{"formula": "SnHg2SeTe2", "sg": "P-3m1", "xc": "PET-OMat-S (machine-learned potential)", "G_Hill [GPa]": 10.74, "Hill-averaged Young's modulus [GPa]": 29.76, "elastic tensor component C11 [GPa]": 59.65, "elastic tensor component C12 [GPa]": 34.34, "elastic tensor component C13 [GPa]": 35.88, "elastic tensor component C33 [GPa]": 57.08}
{"formula": "PbCs2ClF6", "sg": "Fm-3m, cubic", "xc": "r2SCAN", "volume per atom [A^3/atom]": 22.7}
{"formula": "GeHf2O6", "sg": "C222, orthorhombic", "xc": "WC", "computed lowest direct bandgap [eV]": 4.565}
{"formula": "RuAl2", "sg": "I4/mmm", "case": "at 8 GPa", "measured": "RuAl2 (Fddd) at ambient pressure: band gap = 0.3 eV (polycrystal, 95% dense, Arrhenius fit of resistivity above 500 K)", "xc": "PW91", "computed E_gap [eV]": 0.00}
{"formula": "BaSrHf2O6", "sg": "Pmm2", "case": "at 3 GPa", "xc": "r2SCAN", "average electron effective mass [m₀]": 0.48}
{"formula": "Al8CoY2", "sg": "P4/mmm, tetragonal", "case": "under 10 GPa pressure", "xc": "CHGNet 0.3.0 (machine-learned potential)", "volume per atom [A^3/atom]": 16.5}
{"formula": "Pb2GeSi5", "sg": "Cmm2", "case": "+1.6% uniaxial strain along [001], other dimensions held", "xc": "PBE", "avg. NN distance rNN [Å]": 2.500, "distance from germanium to the closest atom in its first coordination shell [Å]": 2.481, "longest Ge–neighbour distance in the first coordination sphere [Å]": 2.712}
{"formula": "Ti3SrBa2O9", "sg": "Cmmm, orthorhombic", "case": "+1.2% strain applied along the [100] axis", "xc": "PBE", "energy relative to the unstrained structure [meV atom⁻¹]": 1.454, "σ (uniaxial, tension positive) [GPa]": 3.179}
{"formula": "rhombohedral AlLaO3", "sg": "R-3c, rhombohedral", "measured": "formation enthalpy = -3588 kJ/mol for La2Al2O6, or -3.7185 eV/atom (298 K)", "xc": "PBE+D3(BJ)", "formation energy from the elements [eV per atom]": -3.48}
{"formula": "Ca2CdSnCl8", "sg": "P4mm", "case": "at 1.5 GPa", "xc": "LDA", "computed lowest direct bandgap [eV]": 1.958}
{"formula": "MoW3Se8", "sg": "Imm2, orthorhombic", "case": "ε_biax = +2% in the (010) plane, all other strains zero", "xc": "PBE+D3(BJ)", "computed lowest direct bandgap [eV]": 1.243}
{"formula": "Ga5P2As2Sb", "sg": "I-4m2", "case": "+3.6% biaxial strain in the (001) plane", "xc": "PBE0", "computed E_gap [eV]": 1.52}